Computed values

CsPbI2Br perovskite in P4/mmm, tetragonal by PET-MAD-S 1.6 (machine-learned potential) => volume per atom 47.8 Å³ per atom; vs lab value: CsPbI2Br (P21/m): volume = 48.16 Å³/atom (295 K, diffraction)
Nb3Co in Pm-3n, cubic by PET-OMat-S (machine-learned potential) => volume per atom 16.5 Å³ per atom
BiSbSeTe2 in Imm2, orthorhombic, +1.5% axial strain in the [100] direction by PET-OMAD-S (machine-learned potential) => volume per atom 29.8 Å³ per atom
In5PdSn2 in Pmm2 by GGA-PBE => volume per atom 25.1 Å³ per atom